First-principles data

crystal  space group  case  theory  remark  result  lab value
Hf2Ge  I4/mcm  +1.5% uniaxial strain along [100]  HSE06  -  computed bandgap energy 0.00 eV  unstrained Hf2Ge (I4/mcm): band gap 0 eV (metallic, no gap)
N1 O5 V1  P4/nmm  -  rVV10  -  formation energy per atom -1.03 eV per atom  -
ordered Zn0.6Hg0.4Te  R3m  -  PBEsol  doubtful: the gap is so narrow that the bands may be crossed or inverted  computed min. direct gap 0.117 eV  -
Fe7 Pd1  Im-3m  -  HSEsol  without LO-TO splitting  highest optical phonon frequency at Γ 291 cm⁻¹  -